formula	space group	theory	volume [Å³ per atom]	expt.
AlNi6Ti	P-6m2	r²SCAN	11	-
Co2Cs2O5	Cccm	r2SCAN+rVV10	19	-
ZnCu3NiLa	P-6m2	r²SCAN	16	-
SnInCs2Br6	P4/mmm	r2SCAN+rVV10	38	-
AlHTe	Pca2_1	HSE06	27	-
TaOI2	C2/m	r2SCAN+rVV10	27	volume 26.61 Å³/atom (293 K, diffraction)
Na6Si2O8	P1	r²SCAN	12	-
Tl4Dy5	P6_3/mcm	PBE	28	-
TiK6Te4	Pmn2_1	r²SCAN	41	-
Rb2CuP	Cmcm	HSE06	30	-
EuMnO2	P4/mmm	r²SCAN	13	-
Mn3BaO4	Fm-3m	r²SCAN	13	-